Calculations on KBi2 in Fd-3m with DFT-r2SCAN yield a volume of 36.2 Å³ per atom.
With DFT-PBE, we obtain for GeF2 in Pnma (remark: doubtful) a volume of 17.6 Å³ per atom. Experiment gives GeF2 (P212121) a volume of 16.73 Å³/atom (diffraction).
Calculations on Pt2Ir2GeSi3 in Pm with revPBE yield a volume of 15.4 Å³ per atom.
Calculations on 2H delafossite CuInO2 (uniaxial strain ∥ [0001]: +3%) with PET-OMAD-S (machine-learned potential) yield a volume of 13.7 Å³ per atom. When unstrained CuInO2 (R-3m) is measured, the volume is 13.60 Å³/atom (diffraction).
Calculations on SmCoCu4Cd in R-3m with DFT-PBE yield a volume of 15.7 Å³ per atom.
Calculations on Sn4Si4C5Ge3 in P3m1 (at 1.5 gigapascals) with r2SCAN+rVV10 yield a volume of 16.8 Å³ per atom.
Calculations on TiHfO4 in F-43m ((001) in-plane biaxial strain of +1%) with DFT-PBEsol yield a volume of 26.8 Å³ per atom.
Calculations on perovskite CsCdF3 with DFT-PBE yield a volume of 19.0 Å³ per atom.
With GFN1-xTB (tight binding), we obtain for Ti5C2N3 in I4/mmm ((110) in-plane biaxial strain of -1%) a volume of 9.3 Å³ per atom.
Calculations on InLi3Se2 in Cmme (at 1 gigapascals) with MACE-MPA-0 (machine-learned potential) yield a volume of 24.5 Å³ per atom.
With GFN1-xTB (tight binding), we obtain for SnGeSi in P3m1 (uniaxial strain ∥ [0001]: -1.2%) a volume of 26.1 Å³ per atom.
Calculations on Ni2AgCu3 in Pm (-1.2% biaxial strain in the (001) plane) with DFT (LDA) yield a volume of 11.3 Å³ per atom.